{"formula": "Cr2Ti2O7", "sg": "C2/m, #12", "xc": "PBE+U", "heat of formation [eV/atom]": -2.74}
{"formula": "Sr2ZrNbO6", "sg": "P4/mmm, #123", "xc": "r2SCAN meta-GGA", "remark": "doubtful: it includes the strain energy of another functional's geometry", "heat of formation [eV/atom]": -3.29}
{"formula": "LiAsSe2", "sg": "R-3m, #166", "xc": "DFT (PBE)", "heat of formation [eV/atom]": -0.54}
{"formula": "HfTi2VSi4", "sg": "Pmm2", "xc": "MACE-MPA-0 (machine-learned potential)", "heat of formation [eV/atom]": -0.44}
{"formula": "SrCuOS", "sg": "Pmmm, #47", "xc": "DFT (PBE)", "heat of formation [eV/atom]": -1.19}
{"formula": "GaAlSb2", "sg": "Cm, #8", "xc": "PET-MAD-S 1.6 (machine-learned potential)", "heat of formation [eV/atom]": -0.24}
{"formula": "Ta4FeTe4Se4", "sg": "F-43m, #216", "xc": "DFT (PBEsol)", "remark": "not the ground state", "heat of formation [eV/atom]": -0.47}
{"formula": "Al2Pt", "sg": "P4/mmm, #123", "xc": "WC", "heat of formation [eV/atom]": -0.59, "experimental value": "Al2Pt (Fm-3m): formation enthalpy -252 kJ/mol (quoted from the de Boer and Pretorius compilations)"}